DFT results

SrNi2As2 (space group I4/mmm), +3% biaxial strain in the (100) plane by optB88-vdW → lowest zone-centre optic mode frequency (negative when imaginary) -63.69 cm^-1
1T-S2Ta (space group #164), ε_[11-20] = +1.2%, uniaxial by optB88-vdW → lowest zone-centre optic mode frequency (negative when imaginary) 206.2 cm^-1
F2Xe (space group #139) by r²SCAN+D3(BJ) → lowest zone-centre optic mode frequency (negative when imaginary) 116.6 cm^-1
RbScGeCl6 (space group P312), -0.75% biaxial strain in the (10-10) plane by HSE06 → lowest zone-centre optic mode frequency (negative when imaginary) 17.00 cm^-1
HgPbS2 (space group #26), at the lattice parameters of CdHgS2 by PBEsol → lowest zone-centre optic mode frequency (negative when imaginary) -26.06 cm^-1
TeZn (space group #59) by r2SCAN → lowest zone-centre optic mode frequency (negative when imaginary) 30.31 cm^-1, Tr(κL)/3 at room temperature 2.723 W m⁻¹ K⁻¹, directionally averaged lattice thermal conductivity at room temperature without isotope scattering 2.767 W m⁻¹ K⁻¹; vs expt.: TeZn (cubic, F-43m): thermal conductivity 0.18 W/(cm K) (300 K)
α-cristobalite GeO2 (space group #92), -1% biaxial strain parallel to (100) by PBEsol → lowest zone-centre optic mode frequency (negative when imaginary) 70.58 cm^-1, average electronic part of the relative permittivity 3.017, directionally averaged long-wavelength refractive index 1.737; vs expt.: unstrained GeO2 (P42/mnm): electronic permittivity 4.4 (along c); unstrained GeO2 (quartz, P3121): refractive index 1.735
chalcopyrite N2SnZn (space group #122), pressure: 5 GPa by LDA → lowest zone-centre optic mode frequency (negative when imaginary) 135.6 cm^-1
La2InFeO6 (space group R-3) by r2SCAN (remark: not the ground state) → lowest zone-centre optic mode frequency (negative when imaginary) 19.81 cm^-1
CaCdCl2H2O2 (space group #156) by r2SCAN → lowest zone-centre optic mode frequency (negative when imaginary) 50.54 cm^-1, average electronic part of the relative permittivity 3.069, directionally averaged long-wavelength refractive index 1.752, extraordinary minus ordinary refractive index -0.044
Au2In4Ni (space group #166), at the lattice parameters of PdAu2In4 by PBEsol → lowest zone-centre optic mode frequency (negative when imaginary) 50.72 cm^-1
B33 NiTi (space group Cmcm), -1.5% biaxial strain in the (001) plane by MACE-MPA-0 (machine-learned potential) → lowest zone-centre optic mode frequency (negative when imaginary) 135.5 cm^-1
As2CsMg4P (space group #123), +2% (100) biaxial strain, out-of-plane dimension fixed by HSE06 → lowest zone-centre optic mode frequency (negative when imaginary) 29.53 cm^-1
As2Ga4NP (space group #82) by PBEsol → lowest zone-centre optic mode frequency (negative when imaginary) 89.60 cm^-1, Tr(κL)/3 at room temperature 26.11 W m⁻¹ K⁻¹, κL perpendicular to c at room temperature 26.92 W m⁻¹ K⁻¹, phonon thermal conductivity along the c-axis at room temperature 24.48 W m⁻¹ K⁻¹, directionally averaged lattice thermal conductivity at room temperature without isotope scattering 26.75 W m⁻¹ K⁻¹
MgO4Sc2 (space group #74) by HSE06 → lowest zone-centre optic mode frequency (negative when imaginary) 170.8 cm^-1
AgAl5Ti (space group #123) by PBEsol → lowest zone-centre optic mode frequency (negative when imaginary) 111.6 cm^-1